Computed values

At the r2SCAN meta-GGA level, Dy5Mo(BO3)6 (P-3) (remark: 4f moments left out) shows a largest local moment of 1.78 μB, a magnetic polarization J of 0.00 T and an energy advantage of parallel spin alignment over the best alternative arrangement of -2.7 meV per magnetic atom.
According to r²SCANh, Ca2Os3O8 (Cm, no. 8) has a net magnetization of 0.00 μB per atom.
According to r²SCAN+rVV10, Pb11In6SnTe12I6 (Cm, no. 8) has a depth of the highest occupied state below the vacuum level in an isolated layer of 4.14 eV, a vacuum-level shift from one side of a freestanding layer to the other of 0.04 eV, a calculated ΔEg (free-standing 1L − bulk) of 0.74 eV, a net magnetic moment per unit area of a freestanding monolayer of 0 μB per nm² and an exfoliation energy (E_exf) of 25.8 meV/Å^2.
At the r2SCAN meta-GGA level, Sr16UTa6TcO24N8 (P1, no. 1) shows a ΔEf of -2.68 eV per atom.
At the HSE06 hybrid DFT level, ZnGa7Al7PbAs16 (C2, no. 5) shows a net magnetization of 0.00 μB per atom.
At the r2SCAN meta-GGA level, Hf3Tl2C2 (P-3m1, no. 164) shows a density ρ of 12.97 g/cm³, a cohesive energy of the solid of 6.18 eV per atom and a density of states at the Fermi level of 0.307 per eV per atom.
According to r2SCAN meta-GGA, HfSb2O7 (C2/c, no. 15) has a net magnetization of 0.00 μB per atom.
According to HSE06 hybrid DFT, YB3C3 (P6322, no. 182) has a density ρ of 3.28 g/cm³.
Experimentally, As4O6 (Fd-3m) has a band gap of 4.0 eV (senarmontite type). At the r2SCAN meta-GGA level, arsenolite (As4O6) (Fd-3m) shows a calculated smallest direct band-gap energy Eg,dir of 4.61 eV.
According to r2SCAN meta-GGA, Ru3B2(10-10) surface (P63/mmc, no. 194) has a work function of 4.82 eV.
According to r²SCAN+rVV10, In4Se5S (Imma, no. 74) has a modulus of rigidity (G) of 16 GPa and a modulus of elasticity of 43 GPa.
According to r2SCAN meta-GGA, Mg5O4Te(010) surface (Cmcm, no. 63) has an E_surf of 0.04 J/m^2.
At the r2SCAN meta-GGA level, a neutral missing O atom in BaCo2(AsO4)2 (R-3, no. 148) shows a net magnetic moment of the vacancy supercell relative to the pristine supercell of 0.00 μB.
At the r²SCAN+U+rVV10 level, Ni7PtGa16S32 (C2/m, no. 12) shows a modulus of rigidity (G) of 26 GPa and a modulus of elasticity of 65 GPa.
Measurements on Al0.8In0.2N (alloy, P63mc) find a band gap of 4.24 eV (film, along c, 300 K, spectroscopic ellipsometry). At the HSE06 hybrid DFT level, InAl4N5 (I-4) shows a calculated smallest direct band-gap energy Eg,dir of 4.11 eV.
According to RPBE, Hf8Zr8C12F9(0001) surface (R3, no. 146) has a RPBE Ead(CO) of -0.02 eV.